First-principles data

1. WHfC (P31m): optPBE-vdW near-Fermi-level density of states (DOS, window half-width ≈ 0.2 eV) 0.480 states/eV per atom
2. ScCl3 (Pm-3m): PBEsol static dielectric constant κ 20
3. Pt6CoFe2Hf3 (C2/m): r2SCAN theoretical density 16.94 g/cm^3, average nearest-neighbor distance 2.769 Å, lattice parameter a 9.663 Å, unit-cell edge length b 5.576 Å, cell parameter along the c axis 6.829 Å, conventional unit-cell parameter β 90.12 deg
4. NaSbSe2 (R3m): r2SCAN mean atomic volume 26 Å^3/atom
5. Cu3Au-type Pt3Mn: HSE06 calculated E_g 0.0 eV
6. TiW4C5 (Amm2): HSE06 calculated E_g 0.0 eV
7. SnCdNaK (F-43m): PBEsol ΔH_f -0.1 eV per atom
8. Ag3Sb (Pmmn): HSE12 mean atomic volume 20 Å^3/atom; vs experiment: volume 19.03 Å³/atom (diffraction)
9. Mo2ZnMgN4 (P-3m1): r2SCAN mean atomic volume 10 Å^3/atom
10. AgSbO2 (C2/c): PBEsol calculated E_g 0.9 eV
11. AlAgS2 (R-3m): r2SCAN50 calculated minimum direct band gap 5.823 eV; vs experiment: AlAgS2 (chalcopyrite, I-42d): band gap 3.13 eV
12. GaTeCl (P21/m): r2SCAN+D3(BJ) mean atomic volume 30 Å^3/atom; vs experiment: GaTeCl (Pnnm): volume 28.80 Å³/atom (diffraction)
13. AlSiSe (R-3m): DD-PBE0 calculated minimum direct band gap 2.320 eV
14. NbF4 (I4/mmm): r2SCAN+rVV10 calculated E_g 0.0 eV
15. InGeCrF6 (P3): rVV10 mean atomic volume 16 Å^3/atom
16. Be3Ba3AsP2H3 (R3): r2SCAN+D3(BJ)-ATM mean atomic volume 18 Å^3/atom